Calculated properties

r²SCAN+rVV10 gives orthorhombic Li3IBr2 (Imm2) an electron effective mass m_e* along the c direction of 0.38 mₑ, an electron effective mass along the b axis of 0.40 mₑ and an electron effective mass m_e* along the a direction of 0.42 mₑ. r²SCAN+rVV10 gives Zr2I3Cl3 (P-62m) an electron eff. mass (ab plane) of 1.4 mₑ and an electron effective mass m_e* along the c direction of 46 mₑ. r2SCAN gives monoclinic Yb2O2(SO4) (C2/c) an electron effective mass along the b axis of 8.9 mₑ and an electron effective mass m_e* along the c direction of 9.7 mₑ. r²SCAN+rVV10 predicts that triclinic C30H40Br2O2S2 (P-1) has an electron effective mass m_e* (3° off the b-axis) of 0.88 mₑ and a m_e* (5° from [100]) of 18 mₑ. r²SCAN+rVV10 predicts that C15H8ClFO2 (P-1) has a m_e* at 8° from [1−10] of 2.1 mₑ, a m_e* at 11° from [110] of 8.3 mₑ and an electron effective mass at 5° from the normal to the ab plane of 35 mₑ. r2SCAN gives orthorhombic iridium diselenide (Pnma) an electron effective mass m_e* along the c direction of 0.77 mₑ, an electron effective mass m_e* along the a direction of 0.90 mₑ and an electron effective mass along the b axis of 1.3 mₑ. r²SCAN+rVV10 gives orthorhombic cadmium sulfide (Pmmn) an electron effective mass along the b axis of 0.18 mₑ, an electron effective mass m_e* along the a direction of 0.19 mₑ and an electron effective mass m_e* along the c direction of 0.21 mₑ. Experiment gives CdS (P63mc) an electron mass of 0.21 m_e (along c). Experiment gives CdS (wurtzite, P63mc) an electron mass of 0.205 m_e (in the basal plane). r²SCAN+rVV10 gives monoclinic CsKGeSe2S (C2/m) a m_e* at 15° from [101] of 0.85 mₑ, an electron effective mass along the b axis of 1.1 mₑ and a m_e* at 8° from [10−1] of 2.2 mₑ.